How well do first-principles methods describe NaAg3O2 (Ibam)?

### Volume
| source | value | notes |
|---|---|---|
| the RPA on the volume (on PBEsol's orbitals) | 16.01 Å³/atom | calculated |
| DFT (r2SCAN) | 15.85 Å³/atom | calculated |
| r²SCAN+rVV10 | 15.53 Å³/atom | calculated |
| DFT (PBE) | 16.58 Å³/atom | calculated |
| hybrid DFT (HSE06) | 16.29 Å³/atom | calculated |
| lab | 16.00 Å³/atom | diffraction |